Calculated properties

compound, symmetry, theory, result, experiment
zinc-blende HgSe, F-43m, HSE06+D3, lattice parameter along the a axis 6.087 Å, a = 6.08 Å
CaZn2P2, #164, HSEsol, lattice parameter along the a axis 3.997 Å; length of lattice vector c 6.756 Å, "a = 4.038, c = 6.836 Å (CaAl2Si2 type, X-ray diffraction)"
natisite-type Li2TiGeO5, -, DFT-r2SCAN, lattice parameter along the a axis 6.603 Å; length of lattice vector c 4.432 Å, "a = 6.611, c = 4.437 Å (X-ray powder diffraction)"
cubic potassium manganese trifluoride, -, r2SCAN+U, lattice parameter along the a axis 4.197 Å, "a = 4.182 Å (cubic perovskite, X-ray diffraction)"
WAl4, #8, DFT-r2SCAN, lattice parameter along the a axis 5.244 Å; unit-cell parameter b 17.699 Å; length of lattice vector c 5.206 Å; lattice parameter β 99.88 degrees, -
Ni2TiSn, Fm-3m, B3LYP, lattice parameter along the a axis 6.134 Å, a = 6.09 Å (L2_1)
thenardite (Na2SO4), Fddd, r2SCAN+rVV10, lattice parameter along the a axis 5.823 Å; unit-cell parameter b 9.641 Å; length of lattice vector c 12.211 Å, "a = 5.868, b = 9.829, c = 12.302 Å (diffraction, on the paper's own axes)"
Tl2Cd2(SO4)3, P213, MS2, lattice parameter along the a axis 10.398 Å, a = 10.385 Å (langbeinite)